## Ba2MnFeO6 (P4/mmm)
revPBE results
near-Fermi-level density of states (DOS, window half-width ≈ 0.2 eV): 0.285 states/eV per atom
spin polarization ratio near the Fermi energy: 64.72 %
maximum local spin moment: 2.995 μ_B

## PdRu (P4/mmm)
DFT-r2SCAN results
near-Fermi-level density of states (DOS, window half-width ≈ 0.2 eV): 1.429 states/eV per atom
avg. Fermi velocity v$_{F}$: 4.192 10⁵ m/s

## In$_{2}$NAs (P3m1)
PBE+D3 results
near-Fermi-level density of states (DOS, window half-width ≈ 0.2 eV): 0.204 states/eV per atom

## gold (Au)
DFT-PBE results
near-Fermi-level density of states (DOS, window half-width ≈ 0.2 eV): 0.291 states/eV per atom
avg. Fermi velocity v$_{F}$: 13.31 10⁵ m/s

## omega-titanium
DFT-PBE results
near-Fermi-level density of states (DOS, window half-width ≈ 0.2 eV): 0.996 states/eV per atom

## WMoSiN (Pmm2)
LDA (VWN) results
near-Fermi-level density of states (DOS, window half-width ≈ 0.2 eV): 0.424 states/eV per atom
avg. Fermi velocity v$_{F}$: 3.676 10⁵ m/s

## PbSi$_{3}$Ge$_{4}$ (P3m1)
DFT-PBE results
near-Fermi-level density of states (DOS, window half-width ≈ 0.2 eV): 0.155 states/eV per atom

## GeSiCSn (Cm), +1.5% biaxial strain parallel to (100)
DFT-PBE results
near-Fermi-level density of states (DOS, window half-width ≈ 0.2 eV): 0.302 states/eV per atom
strain energy per atom: 3.072 meV atom⁻¹
average in-plane normal stress (+ tensile, − compressive): 1.743 GPa

## AgAl (P-6m2)
PBE+SOC results
near-Fermi-level density of states (DOS, window half-width ≈ 0.2 eV): 0.239 states/eV per atom
avg. Fermi velocity v$_{F}$: 9.954 10⁵ m/s

## rutile niobium dioxide
revPBE results
near-Fermi-level density of states (DOS, window half-width ≈ 0.2 eV): 0.540 states/eV per atom

## KLaNb$_{2}$O$_{6}$ (P4/mmm), shear strain of +5.4% between the [001] and [100] directions
DFT-r2SCAN results
near-Fermi-level density of states (DOS, window half-width ≈ 0.2 eV): 0.288 states/eV per atom
strain energy per atom: 7.917 meV atom⁻¹
shearing stress: 3.664 GPa

## WVAs$_{2}$Cl$_{2}$ (P-6m2)
DFT-r2SCAN results
near-Fermi-level density of states (DOS, window half-width ≈ 0.2 eV): 0.563 states/eV per atom

## perovskite strontium ferrate(IV)
DFT (LDA) results
near-Fermi-level density of states (DOS, window half-width ≈ 0.2 eV): 0.240 states/eV per atom
spin polarization ratio near the Fermi energy: -32.46 %
maximum local spin moment: 2.629 μ_B
experiment: ordered moment 2.96 μB (cubic perovskite, single crystal, for Fe, 2 K, single-crystal neutron diffraction)

## CaPd$_{2}$As$_{2}$ (I4/mmm)
rSCAN results
near-Fermi-level density of states (DOS, window half-width ≈ 0.2 eV): 0.363 states/eV per atom

## Al4AsPSe3 (P-6m2)
DFT-PBE results
near-Fermi-level density of states (DOS, window half-width ≈ 0.2 eV): 0.171 states/eV per atom

## Zr$_{2}$CoNiSi$_{4}$ (Pm), +1.5% biaxial strain parallel to (001)
DFT-PBEsol results
near-Fermi-level density of states (DOS, window half-width ≈ 0.2 eV): 0.351 states/eV per atom
strain energy per atom: 4.508 meV atom⁻¹
average in-plane normal stress (+ tensile, − compressive): 3.283 GPa